We ran MACE-MPA-0 (machine-learned potential) on CoCuSi2 (Pmn21) and found that its volume is 12 Å³/atom.

We ran MACE-MPA-0+D3(BJ) (machine-learned potential) on In2GaAlO6 (Cm) (-0.5% biaxial strain in the (100) plane) and found that its volume is 12 Å³/atom.

We ran PBE+D3(BJ) on Ge2CO2 (I-4m2, No. 119) (biaxial ε∥ = +0.5%, (001) plane) and found that its volume is 12 Å³/atom.

When HfTi2NbO8 (Imm2) is calculated with r2SCAN meta-GGA, the volume is 11 Å³/atom.

When Pd4GeSi (Pmc21) is calculated with GGA-PBEsol, the volume is 14 Å³/atom.

When Ge2Ga2Te5 (P-3m1) is calculated with DFT-LDA, the volume is 25 Å³/atom.

We ran WC on TiMoCoAl (Pmmm) and found that its volume is 14 Å³/atom.

We ran r2SCAN meta-GGA on PdPt3GeSi (Pmma, No. 51) and found that its volume is 15 Å³/atom.

Experiment gives Ti3C2Si (P63/mmc) a volume of 11.89 Å³/atom (diffraction). When Ti3C2Si MAX phase is calculated with DFT-LDA, the volume is 12 Å³/atom.

We ran GGA-PBE on HfZr2CN2 (P3m1) (at 4 GPa) and found that its volume is 12 Å³/atom.

When the tantalum tin sulfide TaSn2S6 (P-3m1, No. 164) is calculated with DFT-LDA, the volume is 20 Å³/atom.

When intermetallic FeCoGa2 (P4/mmm, No. 123) (under uniaxial strain of -3.6% in the [110] direction) is calculated with GGA-PBEsol, the volume is 11 Å³/atom.

When intermetallic NiCu3 (I4/mmm, No. 139) is calculated with EAM (force field), the volume is 12 Å³/atom.

Measurements on Co (Fm-3m) find a volume of 11.13 Å³/atom (291 K, diffraction). When cobalt (Im-3m, No. 229) is calculated with GGA-PBE, the volume is 11 Å³/atom.

When the cesium rubidium bromide Cs5RbBr6 (P-3m1, No. 164) is calculated with SevenNet-0 (machine-learned potential), the volume is 49 Å³/atom.

When Bi2FeAlO6 (R3) is calculated with GGA-PBEsol, the volume is 12 Å³/atom.

We ran GGA-PBE on ordered In0.25Ga0.75N (Pm, No. 6) and found that its volume is 13 Å³/atom.

When In2PAs (P-4m2) (at 0.5 GPa) is calculated with GGA-PBEsol, the volume is 26 Å³/atom.

We ran EAM (force field) on intermetallic CoPtNi4Cu2 (P3m1, No. 156) (P = 5 GPa) and found that its volume is 11 Å³/atom.

Experiment gives unstrained PtSn2 (Fm-3m) a volume of 22.19 Å³/atom (diffraction). We ran PET-OMat-S (machine-learned potential) on fluorite-type PtSn2 (biaxial ε∥ = -1.6%, (001) plane) and found that its volume is 23 Å³/atom.

We ran PET-OMat-S (machine-learned potential) on the vanadium niobium carbide VNbC2 (P-6m2, No. 187) (biaxial ε∥ = -2%, (0001) plane) and found that its volume is 10 Å³/atom.

We ran GGA-PBEsol on LiY3S3TeSe (P-6, No. 174) and found that its volume is 36 Å³/atom.

When ordered CdS0.5Se0.5 (R3m, No. 160) (biaxial ε∥ = +1.5%, (0001) plane) is calculated with Stillinger-Weber (force field), the volume is 27 Å³/atom.

When Rh3Te8 (R-3) (-1.5% uniaxial strain along [1-100]) is calculated with PET-OMat-S (machine-learned potential), the volume is 25 Å³/atom.